{"formula": "CsCu3S2", "sg": "P-3m1, no. 164", "xc": "DFT (r2SCAN)", "volume [Å³ per atom]": 27}
{"formula": "MoO2Br2", "sg": "Cc", "xc": "hybrid DFT (HSE06)", "computed band gap [eV]": 1.9}
{"formula": "Na6MgCH4I8", "sg": "F-43m, no. 216", "xc": "G0W0 with spin-orbit coupling", "computed band gap [eV]": 5.7}
{"formula": "PdScSn", "sg": "F-43m, no. 216", "xc": "DFT (r2SCAN)", "phonon-limited resistivity at 300 K along the best direction in r2SCAN [μΩ cm]": 31.24, "ratio of the highest to the lowest resistivity by direction in r2SCAN": 1, "phonon-limited resistivity at 77 K by Ziman's formula in r2SCAN [μΩ cm]": 5.14, "rise of the phonon-limited resistivity with temperature at 300 K in r2SCAN [% per K]": 0.36, "Drude lifetime of the electrons at 300 K in r2SCAN [fs]": 8.4, "plasma energy in r2SCAN [eV]": 4.32}
{"formula": "InMo3Te3", "sg": "P63/m, no. 176", "xc": "DFT (r2SCAN)", "volume [Å³ per atom]": 26}
{"formula": "LiNa2P", "sg": "P63/mmc, no. 194", "xc": "DFT (r2SCAN)", "binding energy of the lowest exciton with the ions' screening [eV]": 0.0230, "radius of the lowest exciton with the ions' screening [Å]": 27.9, "share by which the ions weaken the lowest exciton's binding [%]": 60, "phonon energy under which nine tenths of the ions' screening lies [meV]": 48}
{"formula": "rock-salt PSc", "sg": "Fm-3m, no. 225", "experiment": "volume 18.74 Å³/atom (diffraction)", "xc": "DFT (r2SCAN)", "volume [Å³ per atom]": 19}
{"formula": "CrF2O2", "sg": "P-421m, no. 113", "xc": "the Bethe-Salpeter equation (on r²SCAN's bands)", "binding energy of the lowest singlet exciton by the Bethe-Salpeter equation [eV]": 3.963, "height of the first bright exciton above the lowest singlet [meV]": 981, "total oscillator strength of the first bright exciton [per nm³]": 0.12, "height of the lowest singlet exciton above the lowest triplet [meV]": 722.3}
{"formula": "GePbSe4Sr", "sg": "Ama2, no. 40", "xc": "r²SCAN+rVV10", "volume [Å³ per atom]": 28}
{"formula": "P4Th3", "sg": "I-43d, no. 220", "experiment": "formation enthalpy -273 kcal/mol (single crystal, 298 K)", "xc": "r²SCAN+rVV10", "energy of formation [eV per atom]": -1.6}
{"formula": "Cu2Li2P2Sr", "sg": "R-3m, no. 166", "xc": "r²SCAN+rVV10", "energy of formation [eV per atom]": -0.8}
{"formula": "Ca2CdO6W", "sg": "R3, no. 146", "case": "gap: G0W0", "xc": "the Bethe-Salpeter equation (on r²SCAN's bands)", "binding energy of the lowest singlet exciton by the Bethe-Salpeter equation [eV]": 1.130, "height of the first bright exciton above the lowest singlet [meV]": 261, "separation of the lowest singlet from the first that isn't dark [meV]": 0.000, "total oscillator strength of the first bright exciton [per nm³]": 0.88, "best-polarised oscillator strength of the first bright exciton [per nm³]": 1.3, "height of the lowest singlet exciton above the lowest triplet [meV]": 348.6}
{"formula": "SrMg2P2", "sg": "P-3m1", "xc": "HSE06 with spin-orbit coupling where it matters", "mean electron mass [electron masses]": 0.39}
{"formula": "GaPdRh", "sg": "Pnma, no. 62", "xc": "a learned potential, which relaxed it where DFT didn't", "volume, as a learned potential alone relaxes it [Å³ per atom]": 13.91, "formation energy, as a learned potential alone relaxes it [eV per atom]": -0.604, "energy above rivals, as a learned potential alone relaxes it [meV per atom]": 17}
{"formula": "ClIZn", "sg": "I212121, no. 24", "xc": "DFT (r2SCAN)", "share of the lattice thermal conductivity that is tunnelling between modes at 300 K by the Boltzmann equation in r2SCAN [%]": 15, "ratio of the best direction's lattice thermal conductivity to the worst's at 300 K by the Boltzmann equation in r2SCAN": 1.51, "lattice thermal conductivity in its worst direction at 300 K by the Boltzmann equation in r2SCAN [W/(m K)]": 0.39, "mean width of the phonons, as a share of their frequency, at 300 K by the Boltzmann equation in r2SCAN [%]": 5.1, "lattice thermal conductivity in its best direction at 300 K by the Boltzmann equation in r2SCAN [W/(m K)]": 0.58, "free path beyond which half of the heat is carried at 300 K by the Boltzmann equation in r2SCAN [nm]": 4.1}
{"formula": "Li2CdBr4", "sg": "I-42m", "xc": "r²SCAN+rVV10", "largest coupling of a longitudinal thickness vibration [%]": 4.4, "largest longitudinal piezoelectric strain coefficient [pC/N]": 12.7, "largest longitudinal piezoelectric stress coefficient [C/m²]": 0.24, "largest transverse coefficient e31,f of a clamped film [C/m²]": 0.27, "largest longitudinal piezoelectric voltage coefficient [mV m/N]": 259.6, "largest harvesting figure e31,f²/ε [GPa]": 1.4}
{"formula": "CeIrSi2", "sg": "Cmcm, no. 63", "xc": "DFT (r2SCAN)", "volume [Å³ per atom]": 19}
{"formula": "Bi2O3", "sg": "R32", "xc": "DFT (r2SCAN)", "net moment [μB per atom]": 0.0}
{"formula": "Hg2Pt3Zn", "sg": "P4/mmm, no. 123", "xc": "DFT (r2SCAN)", "density [g/cm³]": 17.71, "energy above competing phases [meV/atom]": 76, "cohesive energy [eV/atom]": 3.44, "states at Fermi level [per eV per atom]": 0.244}
{"formula": "AgInTe2", "sg": "P-4m2, no. 115", "experiment": "AgInTe2 (I-42d): electronic permittivity 6.48 (300 K, E perpendicular to [111])", "xc": "DFT (r2SCAN)", "electronic permittivity by r2SCAN": 10.40}
{"formula": "F2FeOTl", "sg": "P4/mmm, no. 123", "xc": "DFT (r2SCAN)", "remark": "or more", "density-of-states mass of the electrons [mₑ]": 50.00, "electron mass in the lightest direction [mₑ]": 50, "electron mass in the heaviest direction [mₑ]": 50}
{"formula": "CIr3Sc", "sg": "Pm-3m, no. 221", "xc": "r²SCAN, from the optical spectrum", "plasma energy of the free electrons [eV]": 2.14}
{"formula": "ErInTe2", "sg": "R-3m, no. 166", "xc": "DFT (r2SCAN)", "density [g/cm³]": 6.65, "energy above competing phases [meV/atom]": 25}
{"formula": "O8PSm2V", "sg": "I-4m2, no. 119", "xc": "Boltzmann equation in r²SCAN", "share of the lattice thermal conductivity that is tunnelling between modes at 300 K by the Boltzmann equation in r2SCAN [%]": 3, "mean lattice thermal conductivity in r2SCAN at 300 K [W/(m K)]": 8.09, "ratio of the best direction's lattice thermal conductivity to the worst's at 300 K by the Boltzmann equation in r2SCAN": 1.32, "lattice thermal conductivity in its worst direction at 300 K by the Boltzmann equation in r2SCAN [W/(m K)]": 7.31, "mean width of the phonons, as a share of their frequency, in r2SCAN at 300 K [%]": 1.5}
{"formula": "ε-Ag3Sn", "sg": "Pmmn, no. 59", "experiment": "density 9.83 g/cm³ (aged filings)", "xc": "DFT (r2SCAN)", "density [g/cm³]": 9.76, "energy above competing phases [meV/atom]": 19, "cohesive energy [eV/atom]": 2.95, "states at Fermi level [per eV per atom]": 0.26}
{"formula": "B4CoY", "sg": "Pbam, no. 55", "xc": "a learned potential, Reuss's bound at 300 K, on a structure that the potential relaxed and DFT didn't", "Reuss bulk modulus at 300 K by a learned potential [GPa]": 201.5}
{"formula": "RbSc5Te8", "sg": "C2/m", "xc": "r²SCAN+rVV10", "density-of-states mass of the electrons [mₑ]": 1.85, "electron mass in the lightest direction [mₑ]": 0.50, "electron mass in the heaviest direction [mₑ]": 1.65, "electrons' distance to the next band at their edge [eV]": 0.53, "density-of-states mass of the holes [mₑ]": 0.42, "hole mass in the lightest direction [mₑ]": 0.18}
{"formula": "LaBC5", "sg": "Amm2", "xc": "PBEsol, fully quasi-harmonic", "mean linear thermal expansion at 300 K in the full quasi-harmonic approximation by PBEsol [10⁻⁶/K]": 5.4}
{"formula": "Pd2SnTe3Se3", "sg": "R3", "xc": "r²SCAN+rVV10", "density [g/cm³]": 7.34, "energy above competing phases [meV/atom]": 65, "cohesive energy [eV/atom]": 3.42, "states at Fermi level [per eV per atom]": 0.30}
{"formula": "thortveitite-type In2Ge2O7", "sg": "C2/m", "xc": "hybrid DFT (HSE06)", "net moment [μB per atom]": 0.0}
{"formula": "BaSn4Te5", "sg": "R-3m, no. 166", "xc": "r²SCAN+rVV10", "volume [Å³ per atom]": 34}
{"formula": "Ga2SeSr2", "sg": "R-3m, no. 166", "xc": "r²SCAN+rVV10", "density [g/cm³]": 4.79, "energy above competing phases [meV/atom]": 16, "cohesive energy [eV/atom]": 3.83, "states at Fermi level [per eV per atom]": 0.28}